BaO3Zn2 (#71), gap: HSE06, wavelength: 589, thickness: 500 by r2SCAN with independent particles and HSE06's gap, where absorption reaches 1 per μm (remark: by direct transitions alone, 0.62 eV above the indirect gap) => photon energy at α = 1 × 10⁴ cm⁻¹ 3.80 eV
Sb2Si3O9 (P63/m) by r2SCAN => high-frequency dielectric constant ε∞ (r2SCAN) 3.23
AsCoHfZr (#11) by r2SCAN => enthalpy of formation -0.80 eV atom⁻¹
Y3MgO (Pm-3m) by r2SCAN+rVV10 => B0 75 GPa
tialite (dialuminium titanium pentaoxide) by r2SCAN, harmonic => lowest zone-center optical phonon frequency from r2SCAN (imaginary modes shown as negative) 167 cm-1, r2SCAN wavenumber of the highest optical mode at Γ excluding the non-analytical term 896 cm-1, minimum r2SCAN phonon frequency at cell-doubling zone-boundary points (negative if imaginary) 89 cm-1, largest imaginary phonon frequency (r2SCAN, given as negative, 0 if none) 0 cm-1, maximum phonon frequency (r2SCAN) 957 cm-1, avg. phonon freq. (DFT, r2SCAN) 457 cm-1
BaCaBi (I4/mmm) by r2SCAN+rVV10 => maximum on-site magnetic moment 0.05 Bohr magnetons, spontaneous magnetization 0.02 T, abs((N_↑ − N_↓)/(N_↑ + N_↓)) at EF 9 %
ZnSnAsP (Cc) by r2SCAN => enthalpy of formation -0.27 eV atom⁻¹
Ca2HfO4 (#55) by a hybrid's calculation of manganese's light (HSE06 ΔSCF on r2SCAN+U's structure, scaled to measurement) => Mn²⁺ emission energy 1.59 eV
O3TiTl2 (#62) by r2SCAN+rVV10 => ρ_calc 7.50 g cm⁻³, E_hull (compound itself excluded from the hull) -33 meV atom⁻¹, cohesive energy (E_coh) 5.12 eV atom⁻¹
Cu2GaInS4 (#82) by r2SCAN => enthalpy of formation -0.67 eV atom⁻¹
Y2Ag (I4/mmm) by r2SCAN => enthalpy of formation -0.19 eV atom⁻¹
TaNbC2 (R-3m), (10-14) surface by r2SCAN (remark: on (10−14), with the saddle 0.03 eV below the gas) => energy barrier for dissociating gaseous H2O on the surface (r²SCAN) 0.00 eV